| Crystal | Space group | System | lab value | Theory | Remark | Result |
|---|---|---|---|---|---|---|
| B1 zinc oxide | - | uniaxial strain ε = -1% along [001] | ZnO (P63mc): highest zone-centre phonon = 552 cm⁻¹ (the silent B1 mode, at 10 K, by inelastic neutron scattering, on a single crystal) | DFT-LDA | without LO-TO splitting | highest zone-center phonon 281 cm⁻¹ |
| Li4CuPBrCl | Imm2 | - | - | HSE | - | formation energy -1.08 eV per atom |
| Ba$_{2}$LaAsO$_{6}$ | C2/m | - | - | DD-RSH-CAM | - | calculated band gap 7.28 eV |
| Sr$_{3}$AlO | Pm$\bar{3}$m | - | - | GGA-PBEsol | - | density of states within about 0.2 eV of the Fermi level 1.022 states/eV per atom; shear modulus (Hill average) 19.18 GPa; Young's modulus (Hill average) 50.09 GPa; elastic constant C11 54.08 GPa; elastic constant C12 37.50 GPa; elastic constant C44 33.25 GPa |
| Hf$_{2}$Ta$_{3}$VC$_{4}$ | C2 | - | - | GGA-PBEsol | doubtful: it relaxed to a cell whose proportions differ from the given one's by over 8% | longitudinal speed of sound in a polycrystal 5.709 km/s; transverse speed of sound in a polycrystal 3.360 km/s; elastic Debye temperature 470.4 K |
| KNa$_{2}$TlBrCl$_{3}$ | Pm | -1.5% equibiaxial strain in (001) | - | SevenNet-0 (machine-learned potential) | - | volume 28.6 Å³ per atom |
| GaAlNP | Cc | - | - | GGA-PBEsol | doubtful | hole mass (harmonic mean over directions) 0.398 m_e |
| AlB$_{2}$As$_{3}$ | P3m1 | - | - | HSE | - | volume 16.5 Å³ per atom |